First-principles data

Calculations on CaSnPbCl₆ (P312, no. 149) (+2.4% biaxial strain in the (0001) plane) with PBEsol yield a m_h* (harmonic average over directions) of 0.814 m_e, an elastic strain energy of 2.827 meV atom⁻¹ and a mean biaxial stress (tension positive) of 0.706 GPa. Calculations on InBN₂ (Cm, no. 8) (+2% uniaxial strain along [010]) with MACE-MPA-0 (machine-learned potential) yield an elastic strain energy of 5.962 meV atom⁻¹ and a longitudinal stress in uniaxial tension (+) or compression (−) of 8.002 GPa. Calculations on Li8SiGeO8 (Amm2) with PBE yield an electron effective mass m* of 0.65 m_e. Calculations on InZnSiN₃ (Cc, no. 9) (-1.2% biaxial strain in the (001) plane) with MACE-MPA-0 (machine-learned potential) yield an elastic strain energy of 3.673 meV atom⁻¹ and a mean biaxial stress (tension positive) of -4.127 GPa. Calculations on HfSiS (P4/nmm, no. 129) (on the lattice of HfSiSe) with r2SCAN+rVV10 (remark: without LO-TO splitting) yield a highest phonon wavenumber at q = 0 (without LO–TO splitting) of 315 1/cm. With PBE, we obtain for V2Se3Te (P3m1) (on the lattice of Ta2Se3Te) a N(E) within ~0.4 eV of E_F of 0.608 states/eV per atom, a spin polarisation in the vicinity of the Fermi level of 17.34 % and a largest local spin magnetic moment μ_spin of 1.086 μ_B. Calculations on Cr2SbTe (P-6m2) (+1.2% biaxial strain in the (0001) plane) with r²SCAN yield a N(E) within ~0.2 eV of E_F of 0.295 states/eV per atom, an average v_F of 4.644 10⁵ m/s, a spin polarisation in the vicinity of the Fermi level of 92.58 %, a largest local spin magnetic moment μ_spin of 3.682 μ_B, an elastic strain energy of 2.426 meV atom⁻¹ and a mean biaxial stress (tension positive) of 1.460 GPa. With PBE, we obtain for ScN (P63/mmc) (started as P63/mmc) a crystallographic density D_x of 4.224 g cm⁻³, a ⟨d_NN⟩ of 2.265 angstrom, a cell length a of 3.134 angstrom, a unit-cell parameter c of 5.451 angstrom and a minimum Sc–neighbor distance d_min of 2.265 angstrom. Experimentally, ScN (cubic, Fm-3m) has a density of 4.21 g/cm³ (theoretical density). Calculations on W₃Mo₂ (Fmmm, no. 69) (-2% biaxial strain in the (001) plane) with PBEsol yield a cell length a of 3.083 angstrom, a unit-cell edge length b of 4.360 angstrom, a unit-cell parameter c of 22.64 angstrom, a crystallographic density D_x of 16.22 g cm⁻³, a ⟨d_NN⟩ of 2.670 angstrom and a minimum distance from W to its nearest neighbors of 2.670 angstrom. Calculations on CoH (Fm-3m) with r²SCAN (remark: without LO-TO splitting) yield a highest phonon wavenumber at q = 0 (without LO–TO splitting) of 678 1/cm. With PET-OMat-S (machine-learned potential), we obtain for MgCdS₂ (P3m1, no. 156) an average volume per atom of 24.6 Å^3/atom. Calculations on rock-salt HfN (Fm-3m) with LDA yield an elastic constant C44 of 127.2 GPa, a VRH Poisson's ratio of 0.259, a longitudinal acoustic velocity (polycrystalline average) of 6.176 km/s, a S-wave velocity of the polycrystalline material of 3.523 km/s and a Debye temperature from elastic constants of 522.3 K. In experiments on it, the C44 is 150 GPa (295 K, neutron scattering), the Poisson's ratio is 0.28 (sound velocity) and the Debye temperature is 421 K (calorimetric).